We ran PET-OMAD-S (machine-learned potential) on CsH2I (Pmmn) (under biaxial strain of +1.6% in the (001) plane) and found that its atomic volume is 30.0 Å^3/atom.

We ran r2SCAN on AgAu4Ca2Sb3 (P-4m2) and found that its density is 9.369 g cm⁻³, its average nearest-neighbour interatomic distance is 2.836 Å, its lattice parameter a is 4.476 Å, its lattice constant c is 11.87 Å and its average nearest-neighbor distance at the 16-coordinate Ca site is 3.571 Å.

When AgAuIn2Zr8 (C2/m) ((001) plane strained biaxially by +3%, remaining dimensions unchanged) is calculated with PET-MAD-S 1.6 (machine-learned potential), the frequency of the lowest Γ-point optical mode (negative values denote imaginary frequencies) is 45.11 cm^-1.

We ran LAK on GeSi2Sn (Cm) and found that its formation enthalpy is 0.60 eV per atom.

We ran r2SCAN on NbNi3 (Pmmn) (+2% uniaxial strain along [010]) and found that its lattice parameter a is 4.197 Å, its unit cell dimension b is 5.166 Å, its lattice constant c is 4.480 Å, its density is 9.197 g cm⁻³, its average nearest-neighbour interatomic distance is 2.512 Å and its shortest Ni–neighbor distance in the first coordination shell is 2.497 Å. Experiment gives NbNi3 (Pmmn) a = 4.25, b = 5.11, c = 4.54 Å (diffraction, on the paper's own axes).

When AlMoNiW (F-43m) (fixed TaMoNiAl cell) is calculated with PET-OMat-S (machine-learned potential) (remark: without LO-TO splitting), the highest-frequency Γ mode without LO–TO splitting is 281 cm^-1.

When Bi2FLuO4 (C2/m) is calculated with r2SCAN, the average nearest-neighbor distance at the 6-coordinate Lu site is 2.249 Å.

When AsMn3Pt (P-4m2) is calculated with r2SCAN, the formation enthalpy is -0.15 eV per atom.

When InRh2Ta2 (I4/mmm) is calculated with PBEsol, the atomic volume is 16.6 Å^3/atom.

We ran HISS on SSe2Sr3 (P-3m1) (uniaxial [1-100] strain of +1%, laterally clamped) and found that its computed E_g^dir is 4.112 eV, its strain energy is 0.799 meV/atom and its uniaxial stress (+ tensile, − compressive) is 0.860 GPa.

When Pb3SSnTe3 (R3m) is calculated with PBEsol, the formation enthalpy is -0.39 eV per atom.

When C3Hf2Ta2 (I4/mmm) is calculated with PBEsol, the electronic DOS in a window of about ±0.2 eV centered on the Fermi energy is 0.546 states/eV per atom, the Voigt–Reuss–Hill shear modulus is 142.1 GPa, the polycrystalline Young's modulus (Hill) is 358.9 GPa, the elastic stiffness constant C11 is 463.4 GPa, the elastic stiffness constant C12 is 155.3 GPa and the elastic stiffness constant C13 is 130.4 GPa.

When AgLa (Cmcm) is calculated with BEEF-vdW, the atomic volume is 29.6 Å^3/atom. In experiments on AgLa (Pm-3m), the volume is 26.58 Å³/atom (diffraction).

We ran PET-OMat-S (machine-learned potential) on Zn4SSeTe2 (Cm) (+1.5% uniaxial strain along [010]) and found that its atomic volume is 25.8 Å^3/atom.

When PtRu (P4/mmm) is calculated with r2SCAN (remark: doubtful), the mixing enthalpy (reference states: Pt and Ru, both in space group Fm-3m) is 19.66 meV/atom.

When AlBN2 (R3m) (3 GPa) is calculated with PBEsol (remark: without LO-TO splitting), the highest-frequency Γ mode without LO–TO splitting is 1034 cm^-1.

When O2S (Pmc2_1) is calculated with rVV10 (remark: doubtful: two programs disagree under rVV10), the atomic volume is 13.9 Å^3/atom. In experiments on O2S (Aea2), the volume is 18.45 Å³/atom (143 K, diffraction).

When Cr2IrRu5 (I4/mmm) is calculated with PBEsol (remark: not the ground state; doubtful), the formation enthalpy is 0.03 eV per atom.

When MnSbO2I (P21/m) (on the lattice of CdSbO2I) is calculated with PBEsol, the frequency of the lowest Γ-point optical mode (negative values denote imaginary frequencies) is 38.32 cm^-1.

When D022 Ga3Nb (uniaxial [001] strain of +1.6%, laterally clamped) is calculated with r2SCAN+rVV10, the computed VBM–CBM gap is 0.00 eV.

We ran PET-OMat-S+D3(BJ) (machine-learned potential) on KPS2 (P-3m1) and found that its atomic volume is 20.9 Å^3/atom.

When Co2CsP2 (I4/mmm) ([001] axis strained uniaxially by -1.6%) is calculated with r2SCAN, the computed VBM–CBM gap is 0.00 eV.

We ran r2SCAN on Bi2Pd (Pa-3) and found that its electronic DOS in a window of about ±0.4 eV centered on the Fermi energy is 0.448 states/eV per atom.

When As3ScSe2Te4 (R3m) is calculated with rVV10, the formation enthalpy is -0.37 eV per atom.